First-principles data

Q: What does r2SCAN give for a neutral Si vacancy (site 4 of 5) in HfCo2NiSi5 in P3m1 (36-atom cell)?
A: The average DOS within approximately ±0.4 eV of the Fermi level is 0.329 states/eV per atom.

Q: What does BEEF-vdW give for a neutral zirconium-site vacancy in orthorhombic AgSnZnZr in Pmmm, orthorhombic (supercell size: 32 atoms, reference: pure elements) (remark: doubtful: it includes the strain energy of another functional's geometry)?
A: The formation energy E_f is 1.81 eV.

Q: What does HSE06 give for Bi substituting for V in V3Co in Pm-3n (1 in 24)?
A: The substitutional energy is 2.28 eV.

Q: What does optB88-vdW give for a palladium substitutional on silicon (site 6 of 8) in 24R-silicon carbide in R3m, rhombohedral (12.5% Pd substitution) (remark: doubtful)?
A: The total magnetization of the cell is 0.272 Bohr magnetons and the maximum spin magnetic moment on a single atom is 0.121 Bohr magnetons.

Task: estimate the r2SCAN result for the (10-10) surface of ScAgGe in P-62m (13.8 Å film).
Answer: workfunction 3.79 eV

Task: estimate the WC result for the monoclinic iron(II) fluoride (110) surface in C2/m, monoclinic (d_slab = 12.0 Å) (remark: not the ground state; doubtful: it includes the strain energy of another functional's geometry).
Answer: surface energy per unit area 0.40 J/m^2

Task: estimate the HSE06+D3 result for an isolated sheet of monoclinic Mo2Se3Te in P2/m, monoclinic (1L).
Answer: calculated lowest direct band-gap energy E_dir 1.920 eV
Experiment gives Mo2Se3Te (alloy, P63/mmc) an optical gap of 1.42 eV (1 layer, photoluminescence peak).

Q: What does r2SCAN give for a silver substitutional on nickel in rhombohedral Al4CoCuNi2 in R-3m, rhombohedral (site fraction 1/8)?
A: The substitutional energy is 1.97 eV.

Q: What does r2SCAN give for a neutral Y-on-Mg antisite in Mg2YAg in Cmcm (32-atom cell, from the pure elements)?
A: The formation energy E_f is 0.61 eV.

Q: What does HISS give for triclinic B2S5Sr2 in P1, triclinic?
A: The calculated largest eigenvalue gap in the neighborhood of the Fermi level is 4.203 eV and the calculated energy gap between occupied and unoccupied states is 4.203 eV.

Task: estimate the HISS result for the rhombohedral AlCMo2 (11-20) surface in R3m, rhombohedral (d_slab = 6.0 Å).
Answer: calculated band-gap energy 0.00 eV

Q: What does r2SCAN give for a rubidium substitutional on strontium in scheelite-type strontium molybdate (site fraction 1/4)?
A: The total magnetization of the cell is 0.999 Bohr magnetons and the maximum spin magnetic moment on a single atom is 0.154 Bohr magnetons.

Q: What does AM05 give for Mo substituting for V in Ti4VN4 in I4/m (1 in 4) (remark: doubtful: it includes the strain energy of another functional's geometry)?
A: The substitutional energy is 0.73 eV.

Q: What does r2SCAN+D3(BJ) give for the (010) surface of Cd2HgS2Se in Imm2 (8.4 Å film)?
A: The E_vac − E_CBM is 4.45 eV.

Task: estimate the PBEsol result for a neutral palladium-site vacancy (site 2 of 3) in orthorhombic Mn2Pd5Sb in Pbam, orthorhombic (32 atoms per supercell).
Answer: average outward breathing displacement of the defect's nearest neighbours -0.047 Å and maximum host-atom displacement 0.178 Å

Q: What does PBEsol give for a neutral zinc-on-copper antisite (site 3 of 3) in monoclinic Cu9Zn2Zr in C2/m, monoclinic (36 atoms per supercell)?
A: The average DOS within approximately ±0.4 eV of the Fermi level is 0.471 states/eV per atom.

Q: What does PBEsol give for Cu2HPS4 in P1?
A: The atomic volume is 16.2 Å3/atom.

Q: What does r2SCAN give for a neutral In vacancy (site 1 of 2) in Sc3In3Ga2N8 in C2/m (48-atom cell, from the pure elements)?
A: The formation energy E_f is 4.48 eV.

Q: What does PBEsol give for an indium substitutional on tin in orthorhombic I5KSn2 in Fmmm, orthorhombic (site fraction 1/8)?
A: The substitutional energy is 0.61 eV.

Task: estimate the SOGGA result for tetragonal FeNi4Pd3 in I4/mmm, tetragonal.
Answer: magnetic moment 0.82 μB per atom

Task: estimate the WC result for the orthorhombic BeS2Zn (010) surface in Pmn21, orthorhombic (d_slab = 21.7 Å).
Answer: E_vac − E_CBM 3.19 eV

Task: estimate the r2SCAN result for the orthorhombic B4NiZr (010) surface in Cmmm, orthorhombic (d_slab = 9.1 Å).
Answer: surface energy per unit area 2.67 J/m^2

Q: What does HSE06 give for a neutral Mo vacancy (next to 3 N) in Ti2Mo6CN3 in C2 (36-atom cell)?
A: The average DOS within approximately ±0.4 eV of the Fermi level is 0.377 states/eV per atom.

Task: estimate the PBEsol result for cubic CaO6Ra2W in Fm-3m, cubic (remark: doubtful).
Answer: orientationally averaged effective hole mass (harmonic average) 2.484 m0

Q: What does PBEsol give for the hexagonal CaHgSn (10-10) surface in P63mc, hexagonal (d_slab = 4.2 Å)?
A: The workfunction is 3.72 eV.

Task: estimate the HSE06 result for the hexagonal MoN2V (11-20) surface in P-6m2, hexagonal (d_slab = 4.2 Å).
Answer: calculated band-gap energy 0.00 eV

Q: What does r2SCAN give for monoclinic CdGa2GeO6 in C2/c, monoclinic?
A: The a-axis lattice constant is 9.043 Å, the b lattice parameter is 10.78 Å, the c lattice constant is 5.828 Å, the density is 5.441 g/cm³, the nearest-neighbor distance averaged over all atoms is 1.854 Å and the lattice parameter β (conventional cell) is 115.4 degrees.

Q: What does M08-HX give for Hg2SiGeO6 in R-3?
A: The calculated band-gap energy is 6.01 eV.

Q: What does r2SCAN give for the rhombohedral GaInO2 (11-20) surface in R-3m, rhombohedral (d_slab = 9.0 Å)?
A: The ionization potential is 4.29 eV.

Task: estimate the SOGGA result for the orthorhombic CuSn2Sr (001) surface in Cmcm, orthorhombic (d_slab = 9.0 Å) (remark: doubtful: it includes the strain energy of another functional's geometry).
Answer: surface energy per unit area 0.82 J/m^2

Q: What does HSE06 give for a neutral arsenic-site vacancy (site 4 of 4) in monoclinic AlAs2Ga2Sb in Pm, monoclinic (24 atoms per supercell)?
A: The calculated energy gap between occupied and unoccupied states is 0.000 eV.

Task: estimate the r2SCAN result for trigonal AlIn3N3P in P3m1, trigonal.
Answer: a-axis lattice constant 3.560 Å and c lattice constant 11.93 Å